First-principles data

Within DFT (PBE), an isolated sheet of In2Te3 (diindium tritelluride) is found to have a work function of 5.39 eV.
Within PBE0@PBE, Al12Sb3PAs8 (space group Cm) is found to have a calculated electronic band gap of 2.62 eV.
Within DFT-LDA, rock-salt SrSe (space group Fm-3m) is found to have a bulk modulus B0 of 50 GPa. Experiment gives it a bulk modulus of 43 GPa (rock-salt).
orthorhombic ordered Si0.375Ge0.625 (space group No. 25) (-0.75% biaxial strain parallel to (100)) was studied in HSE06 hybrid DFT, where its calculated minimum direct band gap equals 1.127 eV.
monoclinic Na3LiV8O16 (space group No. 6) was studied in PBE+U, where its cell volume per atom equals 10.6 A^3/atom.
tetragonal V5Ge3 (space group No. 140) (cell parameters taken from Mo5Ge3) was studied in DFT (PBE), where its D(E) averaged from about 0.4 eV below to about 0.4 eV above EF equals 0.929 states/eV per atom.
tetragonal Tl2Pb2CuO6 (space group No. 139) (external pressure of 7.5 GPa) was studied in DFT (PBE), where its D(E) averaged from about 0.4 eV below to about 0.4 eV above EF equals 0.124 states/eV per atom.
In2AlAs2Sb (space group P3m1) (-0.8% biaxial strain in the (0001) plane) was studied in DFT (PBEsol) (remark: without LO-TO splitting), where its highest-frequency Γ mode without LO–TO splitting equals 339 cm^-1.
Within RPBE, trigonal Sn2Pb3Si3 (space group No. 156) is found to have a D(E) averaged from about 0.2 eV below to about 0.2 eV above EF of 0.152 states/eV per atom.
Within PBE0@PBE, a sheet of GeSb2S4 is found to have a calculated minimum direct band gap of 1.423 eV.
orthorhombic NbMnIrNi (space group No. 25) was studied in DFT (PBEsol), where its D(E) averaged from about 0.4 eV below to about 0.4 eV above EF equals 0.955 states/eV per atom and its largest atomic spin magnetic moment equals 2.660 Bohr magnetons.
Within DFT (PBEsol), an isolated sheet of Ta2Nb2SSe7 is found to have a D(E) averaged from about 0.2 eV below to about 0.2 eV above EF of 0.582 states/eV per atom.
orthorhombic LiC (space group No. 71) (-1% biaxial strain parallel to (001)) was studied in HSE06@PBE, where its calculated minimum direct band gap equals 4.566 eV.
cubic NaMnH3 (space group No. 221) (+1.5% equibiaxial strain in (111), other strain components zero) was studied in DFT (PBEsol) (remark: not the ground state), where its net magnetization equals 0.00 μ_B/atom.
trigonal ordered CdSe0.75Te0.25 (space group No. 156) was studied in DFT (PBEsol), where its lattice parameter a equals 4.366 angstrom, its lattice constant c equals 14.26 angstrom, its density ρ equals 5.744 g/cc and its nearest-neighbor distance averaged over all atoms equals 2.650 angstrom.
Within r2SCAN meta-GGA, trigonal CdZn5S6 (space group No. 156) (external pressure of 0.5 GPa) is found to have a directional harmonic mean hole mass ⟨1/mh*⟩⁻¹ of 0.624 m_0.
monoclinic InGaAlN3 (space group No. 8) (+1.2% biaxial strain parallel to (010)) was studied in DFT (PBE), where its average electron effective mass equals 0.14 m_0.
Within PET-MAD-S 1.6 (machine-learned potential), TiWN (space group P31m) (+1.2% biaxial strain in the (0001) plane) is found to have an E_strain of 3.608 meV/atom and an average in-plane normal stress (+ tensile, − compressive) of 4.132 GPa.
Within DFT (PBE), SiO2 (space group P6222) (remark: doubtful: it includes the strain energy of another functional's geometry) is found to have a formation enthalpy of -2.80 eV/atom. When SiO2 (phase not stated) is measured, the formation enthalpy is -910.9 kJ/mol, or -3.147 eV/atom (298 K).
cubic Mn3GaN (manganese gallium nitride) (space group No. 221) (in the ferromagnetic phase) was studied in DFT (PBEsol), where its D(E) averaged from about 0.4 eV below to about 0.4 eV above EF equals 0.768 states/eV per atom, its spin polarization near the Fermi level equals -16.45 % and its largest atomic spin magnetic moment equals 0.986 Bohr magnetons. When Mn3GaN (cubic, Pm-3m) is measured, the ordered moment is 2.34 μB (for Mn, 4.2 K).
Within TPSS, hexagonal Y3Ni13B2 (space group No. 191) (+1.5% biaxial strain parallel to (0001)) is found to have a D(E) averaged from about 0.4 eV below to about 0.4 eV above EF of 0.786 states/eV per atom, a spin polarization near the Fermi level of -17.83 %, a largest atomic spin magnetic moment of 0.287 Bohr magnetons, an E_strain of 5.016 meV/atom and an average in-plane normal stress (+ tensile, − compressive) of 4.293 GPa.
trigonal Cd3SeTe2 (space group No. 156) was studied in bond-order (force field), where its cell volume per atom equals 31.8 A^3/atom.
Within DFT (PBE), monoclinic PtCoGeSi (space group No. 6) (+1.5% biaxial strain parallel to (100)) is found to have a D(E) averaged from about 0.2 eV below to about 0.2 eV above EF of 0.210 states/eV per atom.
Within SCAN, rhombohedral NaAuBr2 (space group No. 166) is found to have an average electron effective mass of 0.27 m_0.
Within DFT (PBEsol), fcc iridium (space group No. 225) is found to have a cell volume per atom of 14.0 A^3/atom. As measured, it has a volume of 14.15 Å³/atom (diffraction).
Within PBE+rVV10L, IrVO3 (space group R3c) (remark: not the ground state; doubtful: it includes the strain energy of another functional's geometry) is found to have a formation enthalpy of -1.38 eV/atom.
ZrNbRu2Si2 (space group Pm) (+2% uniaxial strain along [100], other dimensions held) was studied in DFT (PBE), where its D(E) averaged from about 0.4 eV below to about 0.4 eV above EF equals 0.660 states/eV per atom, its E_strain equals 5.689 meV/atom and its stress along the uniaxial loading direction (positive for tension) equals 6.076 GPa.
FeB-type titanium monosilicide (space group No. 62) (external pressure of 5 GPa) was studied in MS2, where its D(E) averaged from about 0.2 eV below to about 0.2 eV above EF equals 0.264 states/eV per atom.
Within DFT (PBE), tetragonal BaNi2As2 (space group I4/mmm) (+1% uniaxial strain along [001]) is found to have an average transverse strain of -0.349 %.
orthorhombic SbB2N3 (space group No. 42) was studied in rev-vdW-DF2 (remark: doubtful), where its D(E) averaged from about 0.2 eV below to about 0.2 eV above EF equals 0.058 states/eV per atom.
Within HSE06@PBE, monoclinic In2Ga3AlN6 (space group No. 6) (+1.5% equibiaxial strain in (001), other strain components zero) is found to have a calculated electronic band gap of 1.50 eV.
tetragonal ordered Ba0.5Ca0.5F2 (space group No. 123) (+1% biaxial strain parallel to (001)) was studied in DFT (PBE) (remark: doubtful), where its directional harmonic mean hole mass ⟨1/mh*⟩⁻¹ equals 2.762 m_0.